Simulation summary

At the HSE06+D3(BJ) level, triclinic C₈H₅ClN₄ (P1̄, triclinic) (pressure: 4.5 GPa) (remark: doubtful: the cell isn't fully relaxed) shows a volume per atom of 9.0 Å^3/atom. Experimentally, C8H5ClN4 (P-1) at ambient pressure has a volume of 11.48 Å³/atom (187 K, diffraction).
At the MS1 level, TiIr2Ga (I4/mmm) (-2% uniaxial strain along [001]) shows a density of states within about 0.2 eV of the Fermi energy of 0.237 states/eV per atom and an average Fermi velocity of 7.277 10⁵ m/s.
At the r2SCAN+SOC level, tetragonal YGaSiGe (P4/mmm, tetragonal) shows a density of states within about 0.2 eV of the Fermi energy of 0.375 states/eV per atom.
According to rev-vdW-DF2, trigonal Li₂TiBr₆ (P3̄1m, trigonal) (at the lattice parameters of Li₂HfBr₆) has a mean nearest-neighbour (NN) spacing of 2.576 Å and a mean bond length between the Ti site and its 6 nearest neighbours of 2.534 Å.
According to r2SCAN, HfV3Ga2C2 (P3m1) has an enthalpy of formation of -0.62 eV per atom.
At the LDA (VWN) level, rhombohedral Al₅N₃As₂ (R3m, rhombohedral) shows a density of states within about 0.2 eV of the Fermi energy of 0.260 states/eV per atom.
According to MACE-MPA-0 (machine-learned potential), orthorhombic TiPd₃Si₅ (Imm2, orthorhombic) has a G_VRH of 20.67 GPa, a Hill-averaged Young's modulus of 59.16 GPa, a Poisson's ratio (Voigt–Reuss–Hill average) of 0.431, a longitudinal sound speed in the polycrystalline material of 5.489 km/s, a transverse acoustic velocity v_T in polycrystalline form of 1.912 km/s and a Debye temperature (elastic) of 253.9 K.
According to r2SCAN, Ti2NbNi3Cu3Al3 (Imm2) (at 20 GPa) has a density of states within about 0.4 eV of the Fermi energy of 0.310 states/eV per atom.